| Crystal | Symmetry | System | Functional | Remark | Result | experimental value |
|---|---|---|---|---|---|---|
| CsScBr2Cl | P4/mmm | +2.25% biaxial strain in the (110) plane | PBEsol | - | lattice constant a 5.373 Å; lattice constant c 5.165 Å; density 4.159 g/cm³; mean distance to the nearest neighbour 2.852 Å; shortest distance from Sc to its first shell of neighbours 2.582 Å; longest distance from Sc to its first shell of neighbours 2.686 Å | - |
| WVO4 | P2/m, monoclinic | +0.75% uniaxial strain along [001] | PBE | - | lattice constant a 4.739 Å; lattice constant b 2.852 Å; lattice constant c 4.805 Å; density 7.644 g/cm³; mean distance to the nearest neighbour 1.969 Å; shortest distance from V to its first shell of neighbours 1.982 Å | - |
| AlGaSe3 | R32, rhombohedral | - | PBEsol | without LO-TO splitting | top optical phonon 308 cm-1 | - |
| TiNbCu3 | I4mm, tetragonal | - | PBEsol | - | lattice constant a 3.075 Å; lattice constant c 14.44 Å; density 8.061 g/cm³; mean distance to the nearest neighbour 2.553 Å; shortest distance from Cu to its first shell of neighbours 2.493 Å; longest distance from Cu to its first shell of neighbours 3.233 Å | - |
| BiSbCl3I3 | P3, trigonal | - | PBE+D3(BJ) | - | mean electron mass 0.46 m_e | - |
| PbSnSTe | C2/m, monoclinic | - | PET-MAD-S 1.6 (machine-learned potential) | - | energy of formation -0.45 eV/atom | - |
| CsH2PO4 | P21/m | -3% uniaxial strain along [001] | r2SCAN | - | energy relative to the unstrained cell 1.488 meV/atom; uniaxial stress, positive in tension -1.163 GPa | - |
| ScPdSn | F-43m, cubic | - | MACE-MPA-0 (machine-learned potential) | without LO-TO splitting | top optical phonon 175 cm-1 | - |
| C | Fd-3m | -2% uniaxial strain along [001] | LCBOP (force field) | - | volume 5.6 Å³/atom | unstrained C (Fd-3m): volume 5.67 Å³/atom (303 K, diffraction) |
| TiWO5 | I4mm, tetragonal | - | PBE | doubtful | mean electron mass 0.37 m_e | - |
| cubic Laves phase Au2Pb | - | +2% biaxial strain in the (001) plane | r2SCAN | - | calculated band gap 0.00 eV | unstrained Au2Pb (Fd-3m): band gap 0 eV (a metal, no gap) |
| layered hexagonal ScN | - | - | LDA | without LO-TO splitting | top optical phonon 519 cm-1 | ScN (Fm-3m): highest zone-centre phonon 340.7 cm⁻¹ (film, spectroscopic ellipsometry) |